With LDA, we obtain for K2Li2PbO4 (space group C2/m, No. 12) (remark: doubtful: it includes the strain energy of another functional's geometry) a heat of formation of -1.7 eV atom⁻¹.

Calculations on PbCdSe2 (space group P4/nmm, No. 129) with PET-MAD-S 1.6 (machine-learned potential) yield a heat of formation of -0.6 eV atom⁻¹.

With MACE-MPA-0 (machine-learned potential), we obtain for CaInAlGe2 (space group P3m1, No. 156) (in the unit cell of SrInAlGe2) (remark: without LO-TO splitting) a highest phonon wavenumber at q = 0 (without LO–TO splitting) of 211 cm⁻¹.

With HSE06, we obtain for Cd2Zn3S2Te3 (space group R3m, No. 160) (under biaxial strain of +1.6% in the (0001) plane) a unit-cell parameter a of 4.333 Å, a cell length c of 51.96 Å, a ρ_calc of 5.118 g/cm^3, an avg. NN distance rNN of 2.572 Å, a d_min(Zn–first shell) of 2.341 Å and a distance from zinc to the furthest atom in its first coordination sphere of 2.662 Å.

With DD-RSH-CAM, we obtain for KLiPdF6 (space group P312, No. 149) (in the unit cell of RbLiPdF6) a calculated minimum vertical band gap of 9.464 eV.

Calculations on TiVAl2 (space group I4/mmm) with r2SCAN yield a heat of formation of -0.4 eV atom⁻¹.

With DSH, we obtain for zinc-blende MgTe (+0.8% uniaxial strain parallel to [001]) a calculated energy band gap of 3.7 eV. Experimentally, unstrained MgTe (zincblende, F-43m) has a band gap of 3.4 eV (direct, low temperature).

Calculations on Sr3V2O8 (space group R-3m) with HSE06 yield an atomic volume of 14 Å³/atom. As measured, it has a volume of 14.10 Å³/atom (diffraction).

With r2SCAN, we obtain for RuTaCN (space group Amm2, No. 38) a heat of formation of -0.2 eV atom⁻¹.

Calculations on Cd5SSe3Te (space group Imm2) with Stillinger-Weber (force field) yield a lowest ω_opt(Γ) (< 0 if imaginary) of 50.72 cm⁻¹.

With r2SCAN, we obtain for LaRuRh2B (space group P4/mmm, No. 123) an atomic volume of 15 Å³/atom.

Calculations on CuAgAl2C2O2Cl8 (space group P1, No. 1) with LC-ωPBE yield a calculated energy band gap of 11.2 eV.

With r2SCAN, we obtain for Sr2CaB2O6 (space group C2/m, No. 12) an average distance d_avg from Sr to the 13 nearest atoms of 2.837 Å.

With r2SCAN, we obtain for Y2CN2O2 (space group P-3m1) (+6.75% shear strain between [11-20] and [1-100]) an avg. NN distance rNN of 1.786 Å, a d_min(Y–first shell) of 2.206 Å and a distance from yttrium to the furthest atom in its first coordination sphere of 2.657 Å.

Calculations on CuBOSe (space group Cc, No. 9) (at p = 1.5 GPa) with PBEsol yield an atomic volume of 12 Å³/atom.

Calculations on Sc3InN4 (space group I4/mmm) (+1% uniaxial strain along [001]) with HSE06 yield a calculated minimum vertical band gap of 1.812 eV.

With WC, we obtain for wurtzite InP (space group P63mc, No. 186) (under biaxial strain of -1.6% in the (11-20) plane) an atomic volume of 25 Å³/atom. In experiments on unstrained InP (F-43m), the volume is 25.41 Å³/atom (diffraction).

Calculations on MoP (space group P-6m2, No. 187) (sheared by +3% between the [0001] and [11-20] axes) with PBEsol yield a resistivity ρ at 300 K of 10 μΩ-cm.

Calculations on NaScIn2Cl6 (space group R3, No. 146) with PBEsol yield a G_VRH of 5.95 GPa, a Young's modulus (Voigt–Reuss–Hill average) of 16.09 GPa, an elastic modulus C11 of 31.99 GPa, an elastic modulus C12 of 22.59 GPa and an elastic modulus C13 of 13.96 GPa.

With PBEsol, we obtain for CaLaNi2As2 (space group P-3m1, No. 164) a density of states within about 0.2 eV of the Fermi energy of 0.487 states/eV per atom, a G_VRH of 44.26 GPa, a Young's modulus (Voigt–Reuss–Hill average) of 114.2 GPa, an elastic modulus C11 of 180.4 GPa, an elastic modulus C12 of 92.27 GPa and an elastic modulus C13 of 50.12 GPa.

Calculations on monoclinic NO2 with GLLB-SC yield a calculated minimum vertical band gap of 4.378 eV.

With MS-B86bl, we obtain for PdGaO2 (space group R-3m, No. 166) a density of states within about 0.4 eV of the Fermi energy of 0.141 states/eV per atom.

With MS0, we obtain for BeCd2Se3 (space group P3m1, No. 156) a heat of formation of -0.6 eV atom⁻¹.

Calculations on Ca2PSb2 (space group Immm, No. 71) with r2SCAN yield a density of states within about 0.2 eV of the Fermi energy of 0.237 states/eV per atom.

Calculations on Cd6MgTe7 (space group R3m, No. 160) with r2SCAN (remark: without LO-TO splitting) yield a highest phonon wavenumber at q = 0 (without LO–TO splitting) of 266 cm⁻¹.

With MACE-MPA-0 (machine-learned potential), we obtain for Y6InBiCO (space group F-43m, No. 216) an isotropic aggregate VS of 2.517 km s⁻¹ and a θD from the mean sound velocity of 293.1 K.

With MN12-SX, we obtain for SrMg2N2 (space group P-3m1, No. 164) (+0.75% uniaxial strain parallel to [1-100]) a calculated minimum vertical band gap of 3.069 eV.

Calculations on Nb3VW2 (space group P3m1, No. 156) with PET-MAD-S 1.6 (machine-learned potential) yield a bulk elastic modulus of 160 GPa.

Calculations on BaIr2Cu (space group R3m, No. 160) (under biaxial strain of -2.4% in the (0001) plane) with r2SCAN yield a (0001) out-of-plane strain of 1.003 %.

With rVV10, we obtain for SrGe2Br6 (space group C2/m, No. 12) a calculated minimum vertical band gap of 2.527 eV.

Calculations on In4P2AsSb (space group P-4m2) with sX-LDA (remark: doubtful: the gap is so narrow that the bands may be crossed or inverted) yield a calculated energy band gap of 0.1 eV.

With r2SCAN, we obtain for KScPo2 (space group P63/mmc, No. 194) a lowest ω_opt(Γ) (< 0 if imaginary) of 24.12 cm⁻¹.